Calculated properties

Crystal  Space group  Case  experiment  Functional  Calculated band-gap energy [eV]
tetragonal CaTiO3  -  -1.5% [001] uniaxial strain  unstrained CaTiO3 (Pnma): band gap 3.3 eV (powder, diffuse reflectance)  SCAN0  4.89
C6H10O6  C2  at 6 GPa  -  revM06  7.75
Ag2Zn2AlGaS6  No. 1  -  -  DD-RSH-CAM+SOC  2.65
CaO2  No. 15  -  -  HSE06  5.40
Mg3Zn3S4Te2  No. 156  -  -  HSE06  1.12
Cd3CaO4  No. 65  -  -  HSE06  1.55
Bi2CuAgO4  No. 187  -  -  r2SCAN  0.72
BaNb2O6  No. 51  (010) in-plane biaxial strain of +1.6%  unstrained BaNb2O6 (C2221): band gap 3.77 eV (powder, diffuse reflectance)  HSE06  3.19